DFT results

rhombohedral GeO3Ti (R-3)
functional: PBEsol
calculated VBM–CBM gap: 1.07 eV

AlBAs2 (P-6m2)
functional: PBE+D3(BJ)
mean atomic volume: 21.0 Å³ per atom

orthorhombic Si3Sn (Pmma), lattice parameters set to GeSi3 values
functional: SCAN
electronic density of states near the Fermi level (within about 0.2 eV): 0.107 states/eV per atom

trigonal Cd4MgS6Zn (P3m1), -1.2% (10-10) biaxial strain
functional: vdW-DF2
calculated VBM–CBM gap: 1.46 eV

orthorhombic CsSSeTi (Pmm2)
functional: LDA
magnetization M: 0.22 Bohr magnetons per atom

CsCl-type AlFe, P = 5 GPa
functional: CHGNet 0.3.0 (machine-learned potential)
mean atomic volume: 11.4 Å³ per atom
observed: AlFe (Pm-3m) at ambient pressure: volume = 12.32 Å³/atom (diffraction)

orthorhombic In5Pb3 (C222)
functional: PET-MAD-S 1.6 (machine-learned potential)
enthalpy of formation: 0.02 eV/atom

potarite (PdHg) (P4/mmm), +4.5% biaxial strain in the (001) plane
functional: PBE
(001) out-of-plane strain: -7.867 %

rhombohedral LaPt2Si (R-3m)
functional: TPSS
calculated VBM–CBM gap: 0.00 eV

orthorhombic C2SiTa (Pmm2)
functional: PBEsol
enthalpy of formation: 0.43 eV/atom

La2S2Te (I4/mmm), at 2 GPa
functional: HSE06@PBE
calculated direct gap E_g,dir: 1.939 eV

ZrHf3O8 (C222)
functional: SevenNet-l3i5+D3(BJ) (machine-learned potential)
remark: without LO-TO splitting
maximum zone-center phonon frequency (no LO-TO splitting): 797 1/cm

W2Mo2S3Se5 (P3m1), -1.5% biaxial strain in the (0001) plane
functional: PET-OMat-S+D3(BJ) (machine-learned potential)
mean atomic volume: 18.5 Å³ per atom

monoclinic BeCd2MgTe4 (Cm)
functional: MACE-MPA-0+D3(BJ) (machine-learned potential)
mean atomic volume: 31.0 Å³ per atom

tetragonal HfO4Zr (P-4m2)
functional: PBEsol
mean atomic volume: 10.9 Å³ per atom

rhombohedral Al2Mg3O6 (R3m)
functional: PBEsol
enthalpy of formation: -2.84 eV/atom

InGaAs2 (P3m1), +1.5% biaxial strain in the (11-20) plane
functional: PBEsol
mean atomic volume: 26.0 Å³ per atom

hexagonal AgPbSc4 (P-6m2)
functional: PBEsol
enthalpy of formation: -0.27 eV/atom

tetragonal DyGe2Mn9 (I4_1/amd)
functional: PBE
mean atomic volume: 13.1 Å³ per atom

trigonal C9Si3Sn4 (P3m1)
functional: PBEsol
mean atomic volume: 12.4 Å³ per atom

trigonal MnO2Zn (P3m1), opposite spins on successive (10-11) layers
functional: PBEsol
mass density: 5.210 g cm⁻³
average nearest-neighbour interatomic distance: 1.974 Å

tetragonal CuO (P4_2/mmc)
functional: AM05
electronic density of states near the Fermi level (within about 0.2 eV): 0.539 states/eV per atom
avg. Fermi velocity v_F: 3.047 10⁵ m/s

trigonal AlAs4GaIn2 (P3m1)
functional: PET-OMat-S (machine-learned potential)
mean atomic volume: 26.6 Å³ per atom

zinc-blende GaSb (F-43m)
functional: MS2
remark: doubtful: the result may have an error that comes from the set-up or the analysis
arithmetic mean of the Voigt and Reuss shear moduli: 10.40 GPa
isotropic Young's modulus in the Voigt–Reuss–Hill (VRH) scheme: 28.79 GPa
elastic modulus C11: 52.14 GPa
elastic modulus C12: 36.11 GPa
elastic modulus C44: 12.37 GPa
Poisson's ratio (Hill): 0.384
observed: shear modulus = 34.2 GPa (isotropic average of measured elastic constants), Young's modulus = 88 GPa (zincblende, isotropic polycrystal average), C11 = 88.34 GPa (single crystal, 300 K), C12 = 41.43 GPa (zinc blende), C44 = 43.22 GPa (single crystal, 300 K), Poisson's ratio = 0.3 (sphalerite)

orthorhombic CdMg2O6W (Imm2)
functional: HSE06@PBE
calculated VBM–CBM gap: 3.44 eV

tetragonal N7Nb4Ta3 (I4/mmm), -2% (001) biaxial strain
functional: PBE
mean atomic volume: 10.5 Å³ per atom

trigonal BrCrLiP (P3m1), +4.5% biaxial strain in (0001), no Poisson relaxation
functional: HSE06
calculated VBM–CBM gap: 1.16 eV

hexagonal Mn5Si3 (P6_3/mcm), lattice parameters set to Nb5Si3 values
functional: PBE
remark: doubtful: the average over energy may be far from the value at the Fermi level itself, and can even change the other way
electronic density of states near the Fermi level (within about 0.4 eV): 0.720 states/eV per atom

Zr2Sn3S5Se5 (P3m1)
functional: rev-vdW-DF2
mass density: 4.945 g cm⁻³
average nearest-neighbour interatomic distance: 2.640 Å
lattice constant a: 3.751 Å
lattice parameter c: 30.14 Å
⟨d_NN⟩ (Zr site, 6-fold coordination): 2.614 Å

cubic AgAlCoPt (F-43m), lattice parameters set to RuPtAgAl values
functional: PET-OMat-S (machine-learned potential)
remark: without LO-TO splitting
maximum zone-center phonon frequency (no LO-TO splitting): 210 1/cm

MgSnO3 (Pm-3m)
functional: PBE
mean atomic volume: 13.0 Å³ per atom

monoclinic Al2S3 (Cc)
functional: PBE+D3(BJ)
calculated VBM–CBM gap: 2.83 eV
observed: Al2S3 (P61): band gap = 4.1 eV